Calculated properties

Compound; Case; Theory; Density of states within about 0.2 eV of the Fermi level [states/eV per atom]; Spin polarisation near the Fermi level [%]; Largest spin moment on one atom [μB]; Energy relative to the unstrained cell [meV/atom]; Uniaxial stress, positive in tension [GPa]; lab value
epsilon-Fe₃Ge; uniaxial [0001] strain of -1.2%; PBEsol; 0.737; -26.91; 2.061; 1.810; -3.695; unstrained Fe3Ge (hexagonal kagome, Mn3Sn type, P63/mmc): ordered moment = 2 μB (for Fe)